Q: What does DFT-PBEsol give for the Ge₂SiC(112̄0) surface (P3m1) (5.3 Å thick layer)?
A: The work function is 4.78 eV.

Q: What does PW91 give for Tl2AlInSe4 (I-42m)?
A: The hole mass (harmonic mean over directions) is 0.473 m_e.

Task: estimate the optB88-vdW result for the (1 1 0) face of beta-brass (CuZn) (Pm3̄m) (6.2 Å thick layer).
Answer: density of states within about 0.2 eV of the Fermi level 0.364 states/eV per atom

Task: estimate the TPSS result for the Cd₃Se₂Te(112̄0) surface (P3m1) (8.8 Å thick layer).
Answer: electron affinity 4.03 eV

Task: estimate the DFT (LDA) result for the (11-20) surface of Sr2CaF6 (P-3m1) (3.9 Å film).
Answer: ionization potential 7.42 eV

Task: estimate the DFT-PBEsol result for neutral antisite lithium on the magnesium sublattice (Li(Mg)) in Li₃Mg₂ (P1̄) (calculated in a cell of 35 atoms).
Answer: density of states within about 0.4 eV of the Fermi level 0.454 states/eV per atom

Task: estimate the rev-vdW-DF2 result for As2S2Se (I41md).
Answer: mean electron mass 1.03 electron masses

Q: What does DFT-PBEsol give for CsKAgBiI₆ (F4̄3m)?
A: The mean electron mass is 0.20 electron masses.

Q: What does DFT-PBEsol give for orthorhombic LaScO₃?
A: The calculated band gap is 3.93 eV.
In the lab, it shows a band gap of 6.0 eV (onset of optical conductivity).

Task: estimate the DFT-PBEsol result for a copper atom occupying an iron lattice site (Cu(Fe)) in a sheet of FeBr₂ (14.3% Cu doping).
Answer: density of states within about 0.4 eV of the Fermi level 0.853 states/eV per atom, spin polarisation near the Fermi level -88.85 %, net spin moment of the cell 25 μB and largest spin moment on one atom 3.415 μB

Task: estimate the HSE06@PBE result for the wurtzite SnC(112̄0) surface (7.1 Å thick hydrogen-passivated film).
Answer: calculated smallest direct gap 3.498 eV

Q: What does DFT-PBEsol give for ordered Mg₀.₄Zn₀.₆S₀.₆Se₀.₄ (R3m)?
A: The energy of formation is -0.96 eV per atom.

Task: estimate the DFT-r2SCAN result for the AlBN₂(112̄0) surface (R3m) (7.1 Å thick layer).
Answer: mean distance to the nearest neighbour 1.591 Å, distance between the film's outermost nuclei 5.943 Å and shortest distance between two atoms 1.452 Å

Task: estimate the WC result for the (0001) surface of Li3Ag (P63/mmc) (9.3 Å film).
Answer: work function 3.06 eV

Q: What does DFT-PBEsol give for a cerium atom occupying a silicon lattice site (Ce(Si)) (site 3 of 3) in ordered Si₁.₅Ge₁.₅N₄ (Pm) (on 1 of 6 sublattice sites)?
A: The lattice constant a is 7.908 Å, the lattice constant b is 3.084 Å, the lattice constant c is 8.078 Å, the mean distance from the doped site to its 4 nearest neighbours is 2.138 Å and the change in volume per atom is 5.899 %.

Task: estimate the DFT-r2SCAN result for CuZnS4 (P21/c).
Answer: mean distance from Cu to its 6 nearest neighbours 2.450 Å